NbWSe3Te (P3m1); PBE (remark: doubtful); density of states within about 0.4 eV of the Fermi level: 0.458 states/eV per atom
In3PAs2 (C2), (100)-oriented surface, thickness t = 6.3 Å; SCAN; electron affinity: 4.58 eV
GeSi2N4 (Cc), neutral vacant silicon site (site 1 of 2), 28-atom cell, μ_i = μ_i(pure element); LDA (remark: doubtful: it includes the strain energy of another functional's geometry); formation energy: 10.66 eV
bismuth antimonide (P2_1/m), (010)-oriented surface, thickness t = 6.7 Å; PBE; mean distance to the nearest neighbour: 2.885 Å; distance between the film's outermost nuclei: 4.418 Å; shortest distance between two atoms: 2.789 Å
Be3ZnS2Se2 (R3m), (11-20)-oriented surface, thickness t = 3.6 Å; HSE06; electron affinity: 2.33 eV
BaNCSCl (P2_1/m), (010)-oriented surface, thickness t = 4.6 Å; optB86b-vdW; electron affinity: 2.43 eV
MnCo3 (R-3m); LDA; calculated band gap: 0.00 eV
SnSi5 (P31m), neutral vacant silicon site (site 5 of 5), 36-atom host supercell, Si-rich regime; PBE; formation energy: 3.19 eV
CsRbH2 (R-3m), (11-20)-oriented surface, thickness t = 6.6 Å; PBE+D3(BJ); ionization energy: 2.58 eV
bismuth telluride chloride (P6_3mc), 2D sheet, 1 layer thick; PBE+D3; calculated smallest direct gap: 1.803 eV; vs experiment: bulk BiTeCl (polar hexagonal layered, P63mc): band gap = 0.7 eV (optical spectroscopy)
WRu (R-3m), (11-20)-oriented surface, thickness t = 5.5 Å; PBEsol; work function: 4.48 eV
WMoS4 (Cm), 2D sheet, 1 layer thick; r2SCAN+rVV10; electron affinity: 4.10 eV
NbSiAs (P4/nmm), (100) surface, 8.7 Å film; PBEsol; mean distance to the nearest neighbour: 2.562 Å; distance between the film's outermost nuclei: 6.968 Å; shortest distance between two atoms: 2.436 Å
In2GaAlP4 (Pm); PBE0@PBE; calculated band gap: 2.45 eV; vs experiment: Al0.25Ga0.25In0.5P (alloy, F-43m): band gap = 2.25 eV (disordered alloy, at direct-indirect crossover composition)
CuCrF4 (Cmmm); SevenNet-l3i5 (machine-learned potential); lowest optical phonon at the zone centre (negative if imaginary): 59.75 cm⁻¹
Hf3CN2 (I4/mmm), (110)-oriented surface, thickness t = 4.6 Å; r2SCAN; density of states within about 0.2 eV of the Fermi level: 0.440 states/eV per atom
Sc4AlGaN6 (C2/m), (010)-oriented surface, thickness t = 4.6 Å; PBE; work function: 3.15 eV
GeSi2C2Sn (P3m1), neutral C-on-Ge antisite, 24-atom cell; PBE; density of states within about 0.4 eV of the Fermi level: 0.124 states/eV per atom
K2PtF6 (P-3), neutral F interstitial, 27-atom cell; PBEsol; net spin moment of the cell: 1 μB; largest spin moment on one atom: 0.326 μB
HfZr5N6 (C2/m), (010)-oriented surface, thickness t = 14.5 Å; PBEsol; work function: 2.86 eV
ZrSSe (R3m); LDA (remark: doubtful: it includes the strain energy of another functional's geometry); formation energy: -1.37 eV per atom
W2MoS3Se3 (Cm); PBE+D3(BJ) (remark: doubtful); electron effective mass: 0.54 electron masses
CuAl7 (Pmmm), neutral boron interstitial, 32-atom host supercell, Al-rich regime; PBEsol; formation energy: 1.28 eV
CdI2-type tin(IV) selenide, 2D sheet, 3-layer; PET-OMAD-S+D3(BJ) (machine-learned potential); cleavage energy: 0.65 J/m²